Calculated properties

RPA@PBEsol run on L21 HfRh2Al (remark: doubtful: it includes the strain energy of another functional's geometry) finished: energy of formation = -1.02 eV/atom
GGA-PBEsol run on K5CuSbAs in R3m, #160 finished: volume = 32.6 Å³/atom
GGA-PBEsol run on Na3LuI6 in R3, #146 finished: elastic Debye temperature = 114.1 K
r2SCAN+D3(BJ)-ATM run on elemental barium in Cmcm, #63 finished: density of states within about 0.2 eV of the Fermi level = 1.180 states/eV per atom, mean Fermi velocity = 3.060 10⁵ m/s
HSE run on SrAuBi in I41md, #109 finished: computed band gap = 0.00 eV
GGA-PBEsol run on K2LiGaF6 in Fm-3m, on the lattice of K2LiAlF6 finished: computed smallest direct gap = 6.598 eV
GGA-PBEsol run on TlCuAgInCl6 in R3, #146 finished: volume = 27.4 Å³/atom
vdW-DF3-opt1 run on Pd7Cu in Fm-3m, #225 finished: Poisson's ratio (Hill average) = 0.371, longitudinal speed of sound in a polycrystal = 4.797 km/s, transverse speed of sound in a polycrystal = 2.170 km/s, elastic Debye temperature = 299.3 K
r²SCAN run on VHf2MoC4 in Pmmm finished: energy of formation = -0.59 eV/atom
HSE06+BSE run on BaCaF2Br2 in P4mm, #99 finished: refractive index at 589 nm with excitons = 1.975
DFT-LDA run on Sc4P3Se in Pm-3m finished: Poisson's ratio (Hill average) = 0.231, longitudinal speed of sound in a polycrystal = 7.110 km/s, transverse speed of sound in a polycrystal = 4.208 km/s, elastic Debye temperature = 530.6 K
DFT-LDA run on PdSeO3 in P21/m finished: lowest optical phonon at the zone centre (negative if imaginary) = 99.35 cm⁻¹
DFT-LDA run on Fe2Co3Ge in P-3m1, #164, -3% uniaxial strain along [0001] finished: computed band gap = 0.00 eV
GAM run on Hf5W in P4/mmm finished: bulk modulus = 121 GPa
rVV10 run on HRhS2 in Pmn21, #31, +2% biaxial strain in the (010) plane, other dimensions held finished: lowest optical phonon at the zone centre (negative if imaginary) = 88.52 cm⁻¹
r2SCAN+rVV10 run on Sn2PtS3Se3 in Cm, #8, at 2 GPa finished: longest distance from Pt to its first shell of neighbours = 2.513 Å, change in volume = -5.662 %
DFT-LDA run on La3TaO7 in Cmcm, #63, on the lattice of Y3TaO7 finished: computed band gap = 3.49 eV; vs measured: unstrained La3TaO7 (orthorhombic weberite, Cmcm): band gap 4.6 eV
HSE run on SrCa2LaNi in P4/mmm, -1.5% biaxial strain in the (100) plane finished: computed band gap = 0.00 eV
optB88-vdW run on W3Rh5 in Amm2, #38, at 6 GPa finished: density of states within about 0.2 eV of the Fermi level = 0.779 states/eV per atom
HSE run on VIr2Zn in P4/mmm, #123, -2% biaxial strain in the (001) plane finished: lowest optical phonon at the zone centre (negative if imaginary) = 78.76 cm⁻¹
GGA-PBEsol run on W2MoGeC4 in P3m1, #156 finished: density of states within about 0.2 eV of the Fermi level = 0.502 states/eV per atom, shear modulus (Hill average) = 56.27 GPa, Young's modulus (Hill average) = 156.0 GPa, elastic constant C11 = 297.2 GPa, elastic constant C12 = 168.6 GPa, elastic constant C13 = 183.3 GPa
HSE run on MgPbTi2O6 in Pmm2, #25 finished: computed band gap = 4.16 eV
MS0 run on CuAsS in P-3m1, #164 finished: volume = 19.2 Å³/atom; vs measured: CuAsS (Pnma): volume 19.37 Å³/atom (diffraction)
HSE run on zinc monoxide in R3m, #160 finished: computed band gap = 2.46 eV; vs measured: ZnO (wurtzite, P63mc): band gap 3.2 eV